DFT results

r2SCAN+rVV10 gives Na2S (P-62m, hexagonal) a volume of 21 Å³/atom. Measurements on Na2S (Fm-3m) find a volume of 23.39 Å³/atom (diffraction).
DFT (r2SCAN) predicts that KNaTi2O5 (Cmme, orthorhombic) has a volume of 14 Å³/atom.
DFT (r2SCAN) gives Co4C (Pm-3m, cubic) a volume of 10 Å³/atom.
hybrid DFT (HSE06) predicts that LuAgCu4S4 (P2/c, monoclinic) has a volume of 17 Å³/atom.
DFT (r2SCAN) predicts that KTcO(PO4) (C2/c, monoclinic) has a volume of 13 Å³/atom.
r2SCAN+rVV10 predicts that NaLiTe (P63mc, hexagonal) has a volume of 24 Å³/atom. Experimentally, NaLiTe (Pnma) has a volume of 25.07 Å³/atom (diffraction).
DFT (r2SCAN) predicts that AgAuS (P4122, tetragonal) has a volume of 25 Å³/atom.
DFT-PBE gives CsNaCr2S4 (Imma, orthorhombic) a volume of 21 Å³/atom.
DFT (r2SCAN) gives YOsAl (Pnma, orthorhombic) (without spin polarization) a volume of 19 Å³/atom.
DFT (r2SCAN) predicts that Nb4Os2B3 (Pmma) has a volume of 13 Å³/atom.
DFT (r2SCAN) predicts that MgZr2Ni2 (P4/mbm, tetragonal) has a volume of 17 Å³/atom.
r2SCANh predicts that SrLa2Ga2O7 (I4/mmm, tetragonal) has a volume of 13 Å³/atom.
PBE0 predicts that dolomite (CaMg(CO3)2) has a volume of 11 Å³/atom. As measured, CaMg(CO3)2 (R-3) has a volume of 10.69 Å³/atom (diffraction).
r2SCAN+rVV10 gives YBi2O3Cl3 (P21/m) a volume of 18 Å³/atom.
DFT (r2SCAN) predicts that Ti3Al5Ge2 (I4/mmm) has a volume of 16 Å³/atom.
DFT (r2SCAN) predicts that CaBePCl (P-3m1) has a volume of 20 Å³/atom.
DFT-PBE predicts that LaTeCl (P4/nmm, tetragonal) has a volume of 29 Å³/atom.
DFT-PBE gives Tl4SnTe2Se (I4/mcm, tetragonal) a volume of 32 Å³/atom.
DFT-PBE gives ScRh3Si2 (P6/mmm, hexagonal) a volume of 16 Å³/atom.
DFT-PBE predicts that ZrCo2Si2 (I4/mmm, tetragonal) has a volume of 14 Å³/atom.
DFT-PBE predicts that Ba2Be2Al2O7 (R-3m) has a volume of 16 Å³/atom.
DFT-PBE gives Ho3O3Br2Cl (P4/nmm, tetragonal) a volume of 21 Å³/atom.
DFT-PBE predicts that CsLaYbTe3 (Cmcm, orthorhombic) has a volume of 45 Å³/atom.
DFT (r2SCAN) predicts that ilmenite CdSnO3 has a volume of 13 Å³/atom.